DFT results

S₃SeSnSr₂ (Ama2), neutral Sn-on-Sr antisite defect (7-fold site), 28-atom supercell, referenced to the pure elements
functional: HSE06
formation energy E_f: 4.1 eV

Ba-Ag-Sn compound Ba₃Ag₂Sn₂ (C2/m), (010) surface plane, 7.4 Å thin film
functional: PBEsol
calculated energy gap: 0.0 eV

ordered Ga₀.₅Al₀.₅Te₀.₃₇₅Se₀.₆₂₅ (P3m1), P on the Se site (site 2 of 5), 1 in every 20 substituted
functional: PBEsol+D3
remark: doubtful: it includes the strain energy of another functional's geometry
energy of substitution: 1.4 eV

(112̄0)-oriented BaO₆RhTe surface (P312), 10.5 Å thin film
functional: PBEsol
surface formation energy: 1.0 J/m2

(110)-oriented ordered CoGa₀.₅Al₀.₅ surface (Fm3̄m), 8.0 Å thin film
functional: PBEsol
work function φ: 5.0 eV

AgBa₄Cu₃Sb₄Sr₄ (P4̄3m)
functional: revPBE0
remark: doubtful: it includes the strain energy of another functional's geometry
ΔE_mix vs. F4̄3m BaSrAgSb and F4̄3m BaSrCuSb: 0.470 meV atom⁻¹

La2PdAgGe2 (P-6m2), (11-20) surface, 6.6 Å film
functional: r2SCAN
surface formation energy: 1.2 J/m2

Ag-Al compound Ag₂Al₃ (P3̄m1)
functional: HSE06
DOS within ~0.4 eV of E_F: 0.272 states/eV per atom

(001)-oriented ordered Ge₀.₄Si₀.₆ surface (C2/c), H-terminated 15.5 Å slab
functional: rSCAN
E_vac − E_VBM: 4.8 eV

Sr-In compound Sr₂In (P31m)
functional: r2SCAN
lattice parameter along the a axis: 9.581 Å
lattice parameter c: 4.559 Å

Sc-Pt-Cu-Ga compound Sc₄PtCu₂Ga (R3̄m), Zr on the Sc site (14-fold site), 1 in every 16 substituted
functional: r²SCAN+SOC
remark: doubtful: it includes the strain energy of another functional's geometry
energy of substitution: 0.5 eV

Gd2Co7-type Ni₇Y₂
functional: r2SCAN
DOS within ~0.4 eV of E_F: 0.848 states/eV per atom
spin polarisation of the electronic states near the Fermi level: -35.75 %
largest single-site spin moment (m_max): 0.470 μB
lab value: ordered moment = 0.06 μB (polycrystal, for Ni, 4 K, SQUID magnetisation at 50 kOe)

CsHSe, (100) thin film, slab thickness of about 10 Å, surface indexed in the ordered cell
functional: HISS+SOC
electron affinity (EA): 1.1 eV

YCu4Zn2 (I4/mmm)
functional: vdW-DF-cx
DOS within ~0.2 eV of E_F: 0.470 states/eV per atom

AgBC4N4 (P-43m), Co substituting for Ag, 1 in 4
functional: r2SCAN
remark: doubtful: the run may have ended in a false, metastable or unconverged electronic or spin state
calculated maximum bandgap in the neighbourhood of the Fermi energy: 1.835 eV
calculated electronic gap between occupied and empty levels: 0.000 eV

V-Cu compound V₃Cu₂ (I4/mmm), (001) surface plane, 20.6 Å thin film
functional: r2SCAN
work function φ: 4.6 eV